Simulation summary

WMo3Te8 (Pmm2), +1% uniaxial strain along [100]; HSE06@PBE; calculated direct band gap 1.320 eV
CdHfO3 (C2/m); DFT (PBE); calculated direct band gap 2.668 eV
AlAs; LDA (VWN); calculated direct band gap 1.908 eV [measured: smallest direct gap = 3.14 eV (zincblende, 300 K, transmission)]
GeSnO3 (Pm-3m); DFT (PBEsol); calculated direct band gap 2.390 eV
W2Mo2Se3STe4, nanosheet; DFT (PBEsol); calculated direct band gap 1.297 eV
SnSiO4 (Cmmm); HSE06@PBE; calculated direct band gap 4.055 eV
BaSr2O3 (P-3m1), uniaxially strained by -1% along [0001]; RPBE; calculated direct band gap 2.855 eV
CSi9 (I-4); HSE03; calculated direct band gap 1.548 eV
h-BN, uniaxially strained by -2% along [11-20]; HSE06@PBE; calculated direct band gap 4.920 eV [measured: BN (hexagonal (layered), P63/mmc): smallest direct gap = 6.42 eV (film, 300 K, photocurrent excitation spectroscopy)]
zinc-blende AlP; B3PW91; calculated direct band gap 4.611 eV [measured: smallest direct gap = 3.62 eV]
Ca2TiSnO6 (P4/mmm); DFT (PBEsol); calculated direct band gap 2.471 eV
Cd4Se3S (P-43m), +1% biaxial strain in the (001) plane; HSE06@PBE; calculated direct band gap 1.329 eV